We ran hybrid DFT (HSE06) on tetragonal TiLi (P4/nmm) and found that its cell volume per atom is 18.9 A^3/atom.
When orthorhombic LaInO3 (Pnma) (-2.25% uniaxial strain along [100]) is calculated with r2SCAN0, the cell volume per atom is 13.7 A^3/atom. In the lab, unstrained LaInO3 (Pnma) shows a volume of 13.97 Å³/atom (295 K, diffraction).
We ran DFT (PBEsol) on rhombohedral KIF6 (R-3) and found that its cell volume per atom is 16.5 A^3/atom.
When Gd3ScO (Pm-3m) (at 1.5 GPa) is calculated with HISS (remark: not the ground state), the cell volume per atom is 24.2 A^3/atom.
When tetragonal ordered Mn2FeGe0.5Si0.5 (P-4m2) (at p = 8 GPa) is calculated with DFT (PBEsol) (remark: doubtful), the cell volume per atom is 10.5 A^3/atom.
When FeSi-type RuSi (P213) (+1.5% uniaxial deformation along [001]) is calculated with rVV10, the cell volume per atom is 13.6 A^3/atom.
We ran WC on cubic Li3Zn (Fm-3m) and found that its cell volume per atom is 16.2 A^3/atom.
We ran DFT (PBEsol) on trigonal Ga4N3Sb (P3m1) and found that its cell volume per atom is 15.2 A^3/atom.